Calculated properties

Q: What does r2SCAN give for a He interstitial (He_i) in CuRuScZr (P4/nmm, tetragonal) (remark: in a cell of 16 atoms)?
A: The interstitial helium binding energy is -2.88 eV and the lattice volume expansion due to a single helium interstitial is 8.1 Å^3.

Q: What does HSE06 give for Cu3O4V (I-42m, tetragonal)?
A: The calculated smallest direct band-gap energy Eg,dir is 2.01 eV.
In experiments on it, the optical gap is 1.17 eV (roughly, at an unstated temperature, by diffuse reflectance, on a powder).

Task: estimate the r2SCAN result for In2N6Nb5 (P-6m2, hexagonal).
Answer: modulus of elasticity in shear 76 GPa and modulus of elasticity 197 GPa

Q: What does vdW-DF-cx give for hexagonal GeSb4Te7 (P-3m1)?
A: The ρ_calc is 6.54 g/cc and the energy relative to competing phases is -1 meV per atom.
Experiment gives it a density of 6.503 g/cm³ (trigonal, calculated from lattice parameters).

Task: estimate the r2SCAN result for AlC3NSi3 (P3m1, trigonal).
Answer: magnetic moment 0.00 μ_B/atom

Q: What does r2SCAN give for ordered Mg0.8Zn0.2S (P21, monoclinic)?
A: The volume per atom is 22.0 Å³/atom.

Q: What does r2SCAN+U give for IrNiO6Sr2 (Pmn21, orthorhombic)?
A: The E_f is -1.98 eV atom⁻¹.

Q: What does r2SCAN+D4 give for H2N3Zr2 (R-3m, rhombohedral)?
A: The modulus of elasticity in shear is 63 GPa and the modulus of elasticity is 152 GPa.

Q: What does r2SCAN, with faces that a learned potential relaxed and DFT didn't give for O6Rh3Sr (C2/m, monoclinic) (face: (1 5 0))?
A: The nanoparticle formation energy ΔEf at a size of 5 nm, using slab models relaxed only with a machine-learned interatomic potential is -1.252 eV atom⁻¹.

Q: What does r2SCAN give for the (001) surface of Gd2RhAg (P4/mmm)?
A: The surface energy is 1.06 J m⁻².

Task: estimate the r2SCAN result for HfPd7 (Fm-3m, cubic).
Answer: modulus of elasticity in shear 61 GPa and modulus of elasticity 164 GPa

Q: What does r2SCAN+rVV10 give for Ba2HgSe2 (P4/nmm)?
A: The bulk modulus B0 is 35 GPa.

Task: estimate the HSE06 result for GdIn7Se20 (P1, triclinic).
Answer: calculated E_gap 2.02 eV

Q: What does r2SCAN give for Rb3Sc8S12 (P2/m)?
A: The volume per atom is 22.9 Å³/atom.

Q: What does r2SCAN+rVV10 give for La5RhTe4 (C2/m, monoclinic)?
A: The bulk modulus B0 is 55 GPa.

Q: What does r2SCAN+rVV10 give for AlLiS2 (R-3m, rhombohedral)?
A: The magnetic moment is 0.00 μ_B/atom.

Q: What does r2SCAN give for Cu4Ni8Sc5Sn12Zr7 (Cm, monoclinic)?
A: The energy relative to competing phases is 3 meV per atom, the cohesive energy is 4.91 eV atom⁻¹ and the DOS at the Fermi level is 0.18 per eV per atom.

Task: estimate the r2SCAN+rVV10 result for Al2CaMgS3Te2 (P3m1, trigonal).
Answer: ρ_calc 3.41 g/cc, energy relative to competing phases 41 meV per atom and cohesive energy 4.21 eV atom⁻¹

Task: estimate the r2SCAN+rVV10 result for chalcopyrite BCuTe2.
Answer: bulk modulus B0 79 GPa

Task: estimate the r2SCAN result for Hf2TiO6 (P21/c).
Answer: modulus of elasticity in shear 72 GPa and modulus of elasticity 188 GPa

Q: What does r2SCAN give for the (1 1 0) surface of Co2FeHf (P4/mmm, tetragonal)?
A: The surface energy is 2.19 J m⁻².

Q: What does r2SCAN+rVV10 give for the (112) surface of Mg34SiTe36 (P-4m2)?
A: The surface energy is 0.54 J m⁻².

Task: estimate the r2SCAN result for CsLi17Nb18O36 (Pm, monoclinic).
Answer: magnetic moment 0.00 μ_B/atom

Q: What does r2SCAN give for L12 Pd3Sn?
A: The magnetic moment is 0.00 μ_B/atom.

Q: What does r2SCAN give for AsFe2 (P4/nmm, tetragonal)?
A: The ρ_calc is 7.39 g/cc, the cohesive energy is 4.10 eV atom⁻¹ and the DOS at the Fermi level is 0.433 per eV per atom.

Q: What does r2SCAN+rVV10 give for BrPrRb2Te2 (P-3m1, trigonal)?
A: The vertical energy gap from the conduction band edge to the next band up is 1.95 eV, the minimum splitting between the top two valence bands near the VBM is 0.00 eV, the minimum eigenvalue of the hole effective-mass tensor is 0.47 m₀, the depth of the highest opposite-spin valence state below the valence band maximum is 0.00 eV and the energy separation between the highest and second-highest valence bands at the VBM k-point is 0.00 eV.

Q: What does the study of a defect (r2SCAN, against HSE06's band edges, with one trapped carrier's self-interaction removed) give for a B-on-Si substitution (B_Si) in Ac3N11Si6 (P4bm, tetragonal)?
A: The formation energy of the defect with the Fermi level at mid-gap, under growth conditions that favour it is 1.09 eV.

Q: What does r2SCAN give for CN4Ta5 (P-6m2, hexagonal)?
A: The ρ_calc is 14.82 g/cc, the energy relative to competing phases is 88 meV per atom, the cohesive energy is 7.79 eV atom⁻¹ and the DOS at the Fermi level is 0.23 per eV per atom.

Task: estimate the G0W0@r2SCAN result for Cs6F24Rb8Si4Te3 (R-3m, rhombohedral).
Answer: calculated fundamental band gap from G₀W₀ 4.21 eV

Q: What does DD-RSH-CAM with spin-orbit coupling give for La2O5Pt2 (P42/m, tetragonal)?
A: The calculated excess of the smallest direct bandgap over the fundamental bandgap at the DD-RSH-CAM level is 0.00 eV.

Task: estimate the r2SCAN result for PSSi2TaZr (P4/nmm, tetragonal).
Answer: E_f -0.94 eV atom⁻¹

Q: What does r2SCAN give for YCo4Al (Cmmm)?
A: The highest magnetic moment on any atom is 1.85 μ_B, the net magnetization is 0.00 T, the magnitude of the spin polarization at the Fermi level is 0.00 % and the energy gain of the FM state over the most stable alternative spin configuration is -26 meV per magnetic atom.
As measured, YCo4Al (alloy, P6/mmm) has an ordered moment of 1.5 μB (for Co, 2 K, powder neutron diffraction). As measured, YCo4Al (alloy, P6/mmm) has a saturation moment per atom of 0.7 μB (4 K, magnetisation to 9 T).